First-principles data

Formula; Space group; System; Method; Remark; Result; experimental value
NbWMo2; P2/m; +2% biaxial strain in the (001) plane, other dimensions held; PET-OMat-S (machine-learned potential); -; "energy difference ΔE with respect to the unstrained lattice 21.24 meV atom⁻¹; half-trace of the in-plane stress tensor (compression negative) 9.870 GPa"; -
tetragonal TiIn; No. 123; -; GGA-PBE; -; lowest zone-center optical phonon frequency (negative if imaginary) 159.6 cm-1; -
trigonal SiGe; No. 156; -; PBEsol0; -; calculated smallest valence-to-conduction band gap at the same k-point 2.129 eV; -
tetragonal CaPd2P2; No. 139; on the lattice of CaPd2As2; GGA-PBE; -; ρ_0λ along c 9.929 10⁻¹⁶ Ω m²; -
orthorhombic Co3Ni3Cd2N2; No. 47; -; HSE; -; magnetic moment per atom 0.44 μ_B/atom; -
rhombohedral Sc2Te3; No. 166; -; PBE+D3(BJ); -; "Hill-averaged shear modulus G_H 22.50 GPa; VRH-averaged elastic modulus E 55.40 GPa; elastic stiffness c11 77.28 GPa; elastic stiffness c12 18.67 GPa; elastic stiffness c13 16.57 GPa"; -
trigonal ScCu2InO4; No. 164; -; r²SCAN; without LO-TO splitting; highest optical phonon frequency at Γ 737 cm-1; -
InAg3Se2; Pmmm; -; DFT-LDA; -; enthalpy of formation 0.27 eV per atom; -
tetragonal ZrGeO4; No. 88; -; GLLB-SC; doubtful; directional harmonic mean hole mass ⟨1/m_h*⟩⁻¹ 1.697 m₀; -
hexagonal Ta3Al3C5; No. 194; -1% uniaxial strain along [1-100]; GGA-PBEsol; -; "unit-cell edge length a 3.219 Å; c-axis lattice parameter 26.76 Å; ρ_calc 9.399 g/cm^3; mean nearest-neighbor separation 2.073 Å; shortest bond length from Al to its first coordination sphere 1.864 Å; d_max from Al to its first coordination shell 2.041 Å"; -
cubic Na3BaLuSe4; No. 215; +1.5% uniaxial strain along [001]; GGA-PBEsol; -; "ρ_calc 3.934 g/cm^3; mean nearest-neighbor separation 2.819 Å; shortest bond length from Se to its first coordination sphere 2.690 Å; d_max from Se to its first coordination shell 3.070 Å; average transverse strain -0.549 %"; -
Sc6ZnInC2; P4/mmm; on the lattice of Lu6ZnInC2; GGA-PBEsol; -; DOS near E_F (about ±0.2 eV) 0.798 states/eV per atom; -
cubic TiHfO4; No. 216; on the lattice of GeHfO4; GGA-PBEsol; -; "mean nearest-neighbor separation 1.789 Å; average distance from the Ti site to its 4 nearest neighbors 1.768 Å"; -
As; Cmce; at 2 GPa; vdW-DF-C09; -; mean atomic volume 21.5 Å³ per atom; As (Cmce) at ambient pressure: volume = 22.43 Å³/atom (diffraction)
tetragonal CoPd3; No. 123; at 4 GPa; r²SCAN; -; magnetic moment per atom 0.77 μ_B/atom; CoPd3 (alloy, Fm-3m) at ambient pressure: saturation moment per atom = 0.85 μB (magnetic induction)
SnGe7; Pmm2; +1.6% biaxial strain in the (001) plane; PET-OMat-S (machine-learned potential); -; mean atomic volume 26.1 Å³ per atom; -
hexagonal Ti2V2Ru3Co5; No. 194; -; GGA-PBE; -; "unit-cell edge length a 4.934 Å; c-axis lattice parameter 15.16 Å"; -
hcp Cu; P63/mmc; +2% uniaxial strain along [11-20]; EAM (force field); -; mean atomic volume 11.8 Å³ per atom; unstrained Cu (Fm-3m): volume = 11.60 Å³/atom (diffraction)
GeSiO4; Cmmm; +2% biaxial strain in the (001) plane; GGA-PBEsol; -; mean atomic volume 9.0 Å³ per atom; -
Hf3TiSe8; -; atomically thin sheet, +1% uniaxial strain in its plane, at right angles to a shortest lattice vector, other dimensions held; GGA-PBEsol; -; calculated electronic band gap 0.19 eV; -
orthorhombic SnGeSi2O8; No. 71; +2% uniaxial strain along [100]; r²SCAN; -; mean atomic volume 9.3 Å³ per atom; -
tetragonal Ba2FeTaO6; No. 123; +3% biaxial strain in the (001) plane; GGA-PBE; not the ground state; "unit-cell edge length a 4.147 Å; c-axis lattice parameter 8.243 Å; ρ_calc 7.116 g/cm^3; mean nearest-neighbor separation 2.183 Å; shortest bond length from Ta to its first coordination sphere 1.959 Å; d_max from Ta to its first coordination shell 2.073 Å"; -
FeB-type LaSi; No. 62; at 3 GPa; GGA-PBEsol; -; "DOS near E_F (about ±0.2 eV) 0.875 states/eV per atom; melting temperature 1734 K"; LaSi (Pnma) at ambient pressure: melting point = 1893 K (polycrystal, differential thermal analysis)
monoclinic AuCu3Ge4; No. 10; +3% uniaxial strain along [100], other dimensions held; PET-OMat-S (machine-learned potential); -; "energy difference ΔE with respect to the unstrained lattice 7.179 meV atom⁻¹; tension-positive uniaxial stress 4.319 GPa"; -